Co16SbO3(TeO3)7F16 (space group Pm, #6) by r2SCAN+U → maximum magnetic moment on an individual atom 2.66 Bohr magnetons, magnetisation μ0M 0.01 T, energy change from FM to the most stable non-FM ordering -14 meV per magnetic atom
Ra7Ti8O24 (space group Pm-3m, #221) by r2SCAN+rVV10 (remark: the magnetic order is undecided) → maximum magnetic moment on an individual atom 0.12 Bohr magnetons, magnetisation μ0M 0.04 T, absolute DOS spin polarization at EF 94 %, energy change from FM to the most stable non-FM ordering 2 meV per magnetic atom
Na2Ti6O11 (space group C2/m, #12) by r2SCAN meta-GGA → maximum magnetic moment on an individual atom 0.41 Bohr magnetons, magnetisation μ0M 0.00 T, energy change from FM to the most stable non-FM ordering -21 meV per magnetic atom
MnGa(AsF6)F6 (space group P1, #1) by r2SCAN+U+rVV10 (remark: the magnetic order is undecided) → maximum magnetic moment on an individual atom 2.34 Bohr magnetons, magnetisation μ0M 0.20 T, energy change from FM to the most stable non-FM ordering 0.0 meV per magnetic atom
Rb6Bi7Te14 (space group P-3m1, #164) by r2SCAN+rVV10 (remark: the magnetic order is undecided) → maximum magnetic moment on an individual atom 0.11 Bohr magnetons, magnetisation μ0M 0.01 T, absolute DOS spin polarization at EF 17 %, energy change from FM to the most stable non-FM ordering 0.0 meV per magnetic atom
KTl3Cr2V2Cl10F2 (space group P1, #1) by r2SCAN meta-GGA (remark: the magnetic order is undecided) → maximum magnetic moment on an individual atom 3.33 Bohr magnetons, magnetisation μ0M 0.00 T, energy change from FM to the most stable non-FM ordering -89 meV per magnetic atom
Mo32O47 (space group C2) by r2SCAN+U → maximum magnetic moment on an individual atom 1.70 Bohr magnetons, magnetisation μ0M 0.00 T, energy change from FM to the most stable non-FM ordering -215 meV per magnetic atom
Fe2W2MoO12 (space group P-1) by r2SCAN+U → maximum magnetic moment on an individual atom 4.04 Bohr magnetons, magnetisation μ0M 0.00 T, energy change from FM to the most stable non-FM ordering -5 meV per magnetic atom
Cr3Si-type V3Pt by r2SCAN meta-GGA → maximum magnetic moment on an individual atom 0.71 Bohr magnetons, magnetisation μ0M 0.00 T, absolute DOS spin polarization at EF 0.00 %, energy change from FM to the most stable non-FM ordering -19 meV per magnetic atom
β-rhenium dioxide by r2SCAN meta-GGA → maximum magnetic moment on an individual atom 0.36 Bohr magnetons, magnetisation μ0M 0.00 T, energy change from FM to the most stable non-FM ordering -31 meV per magnetic atom
CaCo2P2 (space group I4/mmm, #139) by r2SCAN meta-GGA → maximum magnetic moment on an individual atom 0.73 Bohr magnetons, magnetisation μ0M 0.23 T, absolute DOS spin polarization at EF 21 %, energy change from FM to the most stable non-FM ordering 4 meV per magnetic atom; vs expt.: ordered moment = 0.35 μB (single crystal, for Co, 4.2 K, zero-field 59Co NMR)
Tl23Cu8MoBr48 (space group P-1, #2) by r2SCAN+U+rVV10 (remark: the magnetic order is undecided) → maximum magnetic moment on an individual atom 2.32 Bohr magnetons, magnetisation μ0M 0.01 T, energy change from FM to the most stable non-FM ordering 0.0 meV per magnetic atom